DFT results

Compound & Symmetry & System & Functional & Remark & Result & experiment \\
\hline
tetragonal BaO2 & I4/mmm & -1.5% uniaxial strain along [110] & GGA-PBEsol & - & cell length a 3.785 Å; lattice constant c 6.838 Å; calculated density 5.743 g/cm3; average nearest-neighbor distance ⟨d$_{NN}$⟩ 1.881 Å; shortest Ba–neighbor distance in the first coordination shell 2.678 Å; longest Ba–neighbour distance in the first coordination sphere 2.802 Å & unstrained BaO2 (I4/mmm): a = 3.78 Å (diffraction); unstrained BaO2 (tetragonal, I4/mmm): density = 5.43 g/cm³ \\
w-BN & - & - & GGA-PBEsol & doubtful & signed birefringence (n$_{ε}$ − n$_{ω}$) 0.035 & BN (hexagonal layered (hBN), P63/mmc): size of the birefringence = 0.9 (single crystal, at 250 nm, optically negative, imaging spectroscopic ellipsometry) \\
rutile-type ZrO2 & P42/mnm & - & revTPSS & doubtful & effective mass of electrons 0.80 mₑ & - \\
Ba$_{2}$CrF$_{9}$Fe & P2$_{1}$, #4 & - & r2SCAN meta-GGA & - & net magnetic moment μ 0.54 μB/atom & - \\
theta-TaN & P-6m2 & +3.6% uniaxial strain along [0001] & DFT-LDA & - & electronic density of states near the Fermi level (within about 0.2 eV) 0.036 states/eV per atom & - \\
AlCu & R$\bar{3}$m, #166 & - & r2SCAN meta-GGA & - & electronic density of states near the Fermi level (within about 0.2 eV) 0.294 states/eV per atom; mean magnitude of the group velocity on the Fermi surface 9.709 10⁵ m/s & - \\
Ga$_{2}$O$_{5}$Si & Pnma, #62 & under biaxial strain of -3% in the (010) plane & GGA-PBE & - & longest Ga–neighbour distance in the first coordination sphere 2.006 Å; out-of-plane strain normal to (010) 2.012 % & - \\
Ruddlesden-Popper Ba$_{2}$O$_{4}$Sn & I4/mmm, #139 & under biaxial strain of -3% in the (110) plane & GGA-PBEsol & - & volume per atom 15.6 A^3/atom & unstrained Ba2O4Sn (I4/mmm): volume = 16.17 Å³/atom (diffraction) \\